Task: estimate the r2SCAN result for ε-zirconium(II) hydride.
Answer: V/N 9.2 Å³ per atom
Experiment gives it a volume of 9.25 Å³/atom (diffraction).

Q: What does r2SCAN give for F4 Hg1 Sb1 (P1)?
A: The density is 5.67 g/cc and the cohesive energy E_c is 3.16 eV/atom.

Task: estimate the r2SCAN result for calcite-type indium(III) borate.
Answer: effective mass of electrons 0.45 m₀

Q: What does r²SCAN+rVV10 give for Cu1 Mg1 P5 Sn3 (C2)?
A: The calculated band-gap energy is 0.59 eV.